trigonal VSSe (No. 156)
functional: r2SCAN+rVV10
calculated E_gap: 0.00 eV

tetragonal Cs₃KS₂ (No. 115)
functional: rSCAN
calculated E_gap: 2.12 eV

trigonal MgZn₂Se₃ (No. 156)
functional: GGA-PBEsol
calculated E_gap: 1.45 eV

tetragonal CeFeGe₃ (No. 107)
functional: r2SCAN+rVV10
calculated E_gap: 0.00 eV
observed: band gap = 0 eV (a metal, no gap)

rhombohedral SrTiO₃ (No. 148), (10-10) in-plane biaxial strain of -1.5%
functional: GGA-PBEsol
calculated E_gap: 3.67 eV
observed: unstrained SrTiO3 (perovskite): band gap = 3.2 eV (approximate value)

cubic LiHfRhPb (No. 216)
functional: r²SCAN
calculated E_gap: 1.35 eV

rhombohedral SrCaBr₂ (No. 166), [1-100] axis strained uniaxially by +3%
functional: optB86b-vdW
calculated E_gap: 0.00 eV

orthorhombic HfPtZn (No. 63)
functional: rMS-RPBEl
calculated E_gap: 0.00 eV

rhombohedral Hg₃Cd₅S₈ (No. 160)
functional: HSE
calculated E_gap: 1.27 eV

La2ZnCd (Pmm2), on the lattice of La2ZnIn
functional: r2SCAN+rVV10
calculated E_gap: 0.00 eV

orthorhombic AuSbS₂ (No. 62)
functional: optB88-vdW
calculated E_gap: 0.59 eV

tetragonal Sc₆AlN₇ (No. 139)
functional: GGA-PBEsol
calculated E_gap: 0.00 eV

orthorhombic BaMg₂SeS₂ (No. 71)
functional: HSE
calculated E_gap: 2.73 eV

rhombohedral W₂CoIr₃ (No. 166), constrained to the Nb₂CoIr₃ lattice
functional: LDA
calculated E_gap: 0.00 eV

kesterite MgCu₂SnSe₄
functional: HSE
calculated E_gap: 0.98 eV

triclinic Ba₃Hf₃Sb₂P₄ (No. 2)
functional: HSE
calculated E_gap: 0.00 eV

trigonal In₄Sb₃As (No. 156)
functional: HSE
calculated E_gap: 0.00 eV

La2O2Te (I4/mmm)
functional: HSE
calculated E_gap: 2.79 eV

orthorhombic SrZrO₃ (No. 62)
functional: GAM
calculated E_gap: 3.79 eV

cubic Pb₆SiO₈ (No. 216)
functional: DD-r2SCANH
calculated E_gap: 3.79 eV

tetragonal Nb₃FeRh₂ (No. 123)
functional: HSE03
calculated E_gap: 0.00 eV

monoclinic CsRbAu₂Cl₂F₄ (No. 8)
functional: HSE
calculated E_gap: 2.70 eV

MoCu (P63/mmc)
functional: r²SCAN
calculated E_gap: 0.00 eV

MgMoN2 (P63/mmc)
functional: PBE0-1/3
calculated E_gap: 2.35 eV

orthorhombic Sc₂CoIn (No. 65)
functional: LDA
calculated E_gap: 0.00 eV

monoclinic Cu₂CdGeSeTe₃ (No. 8), (001) in-plane biaxial strain of -1.5%
functional: SG4
calculated E_gap: 0.00 eV

Cd2MnS3 (P63mc)
functional: HISS
remark: not the ground state
calculated E_gap: 2.51 eV

trigonal Mg₂Cd₄Se₅Te (No. 156)
functional: HISS
calculated E_gap: 1.51 eV

cubic B₄AsP₃ (No. 215)
functional: MGGAC
calculated E_gap: 1.78 eV

trigonal TiPt₂SSe₅ (No. 156)
functional: HSE06+D3(BJ)
remark: doubtful
calculated E_gap: 0.25 eV

Nowotny–Juza LiMgAs
functional: MS-PBEl
calculated E_gap: 1.67 eV

rhombohedral NaBiHf₂O₆ (No. 146)
functional: HSE03+SOC
calculated E_gap: 4.09 eV